Calculated properties

Within PBE+D3(BJ), trigonal SnHfS₂Se₂ [P3m1] is found to have a calculated bandgap of 0.65 eV.
Within r²SCAN, a (110)-oriented orthorhombic InGa₂P₃ surface [Cmc2₁] (11.6 Å film) is found to have a calculated bandgap of 1.84 eV.
Within HSE06@PBE, hexagonal BN [P6̄m2] is found to have a calculated bandgap of 5.63 eV. When BN (P-6m2) is measured, the optical gap is 6.04 eV (deep-UV cryogenic micro-photoluminescence of the exciton).
Within SCAN, a (010)-oriented orthorhombic MgSiN₂ surface (16.2 Å film) is found to have a calculated bandgap of 3.46 eV. Experimentally, bulk MgSiN2 (Pna21) has a band gap of 5.6 eV (X-ray emission and absorption).
A freestanding sheet of Bi₃SbTe₄Se₂ was studied in GGA-PBE, where its calculated bandgap equals 0.79 eV.
Within HSE03, hexagonal antiperovskite Ba₃NSb is found to have a calculated bandgap of 1.21 eV.
A sheet of SnGeSb4Te8 [P2/m] (1 layer) was studied in r²SCAN, where its calculated bandgap equals 0.69 eV.
orthorhombic SnSiO₄ [Pmmm] was studied in HSEsol, where its calculated bandgap equals 3.53 eV.
Within GGA-PBEsol, a (001)-oriented orthorhombic NiSi surface [Pmmn] (14.0 Å film) is found to have a calculated bandgap of 0.00 eV. When bulk NiSi (Pnma) is measured, the band gap is 0 eV (a metal, no gap).
Within HSE06@PBE, a (110)-oriented 3C-SiC surface (4.6 Å film, hydrogen-capped) is found to have a calculated bandgap of 3.72 eV. Measurements on bulk SiC (β, sphalerite, F-43m) find a band gap of 2.3 eV (298 K).
Within r2SCAN+D3(BJ), half-Heusler LiZnP is found to have a calculated bandgap of 1.54 eV. Experimentally, it has a band gap of 2.12 eV (95 K).
Within HSE06@PBE, a (0001)-oriented alpha-quartz SiO₂ surface (9.1 Å film) is found to have a calculated bandgap of 5.54 eV. As measured, bulk SiO2 (α-quartz, P3121) has a band gap of 8.9 eV.